Compound & Symmetry & System & Theory & Remark & Highest Γ-point phonon frequency [1/cm] & experimental value \\
\hline
rhombohedral tantalum(IV) sulfide & R$\bar{3}$m, #166 & under +6.75% shear between [11$\bar{2}$0] and [1$\bar{1}$00] & r²SCAN+D3(BJ) & without LO-TO splitting & 381 & unstrained TaS2 (2H, P63/mmc): highest zone-centre phonon 404 cm⁻¹ (single crystal, 300 K, Raman spectroscopy) \\
CaAg2GeS4 & I222 & - & DFT (r2SCAN) & without LO-TO splitting & 387 & - \\
orthorhombic molybdenum trisulphide & Imma, #74 & -1% (001) biaxial strain & GFN1-xTB (tight binding) & without LO-TO splitting & 424 & - \\
tetragonal Pt$_8$Sn & I4/mmm, #139 & - & DFT (r2SCAN) & without LO-TO splitting & 175 & - \\